Calculated properties

formula  space group  system  theory  result  observed
Zr2CSn MAX phase  -  -  DFT-r2SCAN  lattice parameter a 3.376 Å; length of lattice vector c 14.66 Å  a = 3.35, c = 14.57 Å (MAX phase)
Ge2SiN4  No. 122  S substitutional on N, 1 in 16  DFT-PBE  lattice parameter a 6.950 Å; length of lattice vector c 6.686 Å; average nearest-neighbor distance at the 3-coordinate dopant site 2.253 Å; relative variation of the volume per atom 5.264 %  -
SnSi6Ge7  No. 146  -  DFT-PBEsol  lattice parameter a 10.53 Å; length of lattice vector c 9.749 Å  -
WZrS3Se  P3m1  -  r²SCAN+D3(BJ)  lattice parameter a 3.392 Å; length of lattice vector c 12.45 Å  -
CaCu5-type YNi5  -  -  DFT-PBEsol  lattice parameter a 4.808 Å; length of lattice vector c 3.899 Å  a = 4.893, c = 3.975 Å (hexagonal)
monoclinic gallia  -  -  DFT-PBEsol  lattice parameter a 12.28 Å; unit-cell edge length b 3.050 Å; length of lattice vector c 5.813 Å; ρ 5.889 g cm⁻³; ⟨dNN⟩ 1.868 Å; conventional-cell β 103.7 °  a = 12.219, b = 3.04, c = 5.805 Å (monoclinic beta, ceramic, powder XRD, on the paper's own axes), density = 5.95 g/cm³ (β)
hexagonal cadmium(II) sulfide  -  -  DFT-PBE  lattice parameter a 4.200 Å; length of lattice vector c 6.836 Å  a = 4.15, c = 6.73 Å (greenockite (wurtzite))
Hf3AlN  No. 63  -  DFT-PBEsol  lattice parameter a 3.280 Å; unit-cell edge length b 11.29 Å; length of lattice vector c 8.812 Å; ρ 11.73 g cm⁻³; ⟨dNN⟩ 2.346 Å; shortest interatomic contact 2.214 Å  Hf3AlN (phase not stated): density = 11.2 g/cm³ (ceramic)
PbSiGe2  No. 115  -  DFT-PBEsol  lattice parameter a 4.149 Å; length of lattice vector c 6.007 Å  -
WMoN2  P3m1  -  DFT (LDA)  lattice parameter a 2.818 Å; length of lattice vector c 11.32 Å; ρ 13.13 g cm⁻³; ⟨dNN⟩ 2.133 Å; shortest interatomic contact 2.108 Å  -
AlB2-type zirconium boride  -  Ta substitutional on Zr, 1 in 8  DFT-r2SCAN  lattice parameter a 3.156 Å; length of lattice vector c 3.518 Å; average nearest-neighbor distance at the 12-coordinate dopant site 2.511 Å; relative variation of the volume per atom -1.657 %  -
FeSi-type ruthenium monosilicide  -  Fe substitutional on Ru, 12.5% Fe  DFT-PBE  lattice parameter a 4.705 Å; average nearest-neighbor distance at the 13-coordinate dopant site 2.662 Å; relative variation of the volume per atom -1.948 %  -
Ga5AlSb6  C222  Si substituting for Sb (next to 1 Al and 3 Ga), 16.7% Si  DFT-PBEsol  lattice parameter a 6.038 Å; unit-cell edge length b 18.09 Å; length of lattice vector c 6.009 Å; average nearest-neighbor distance at the 4-coordinate dopant site 2.426 Å; relative variation of the volume per atom -4.600 %  -
Pt2GeSi  No. 11  Zn substitutional on Pt (site 2 of 2), 6.25% Zn  DFT-PBEsol  lattice parameter a 5.617 Å; unit-cell edge length b 3.674 Å; length of lattice vector c 6.049 Å; average nearest-neighbor distance at the 10-coordinate dopant site 2.723 Å; relative variation of the volume per atom 0.300 %  -
K5Cl3Br2  Immm  -  DFT-PBEsol  lattice parameter a 4.474 Å; unit-cell edge length b 6.359 Å; length of lattice vector c 22.46 Å; ρ 2.399 g cm⁻³; ⟨dNN⟩ 3.130 Å; shortest interatomic contact 3.105 Å  -
InGa3Te4  No. 156  Zn substitutional on In, 1 in 4  PBE+D3(BJ)  lattice parameter a 4.127 Å; length of lattice vector c 16.57 Å; average nearest-neighbor distance at the 4-coordinate dopant site 2.584 Å; relative variation of the volume per atom -1.825 %  -